C4H6ClLiN2 (Pca21): theory against experiment

Volume: calculated: r²SCAN+rVV10 12.15 Å³/atom | expt.: 13.21 Å³/atom (170 K, diffraction)